## CsPbBr3 (Amm2), -1.2% uniaxial strain along [010]
PET-OMat-S (machine-learned potential) results
volume: 41.8 Å³ per atom
observed: unstrained CsPbBr3 (Pnma): volume = 39.83 Å³/atom (diffraction)

## CdSiCS (P3m1), -1% uniaxial strain along [0001]
DFT (PBEsol) results
average transverse strain: 0.228 %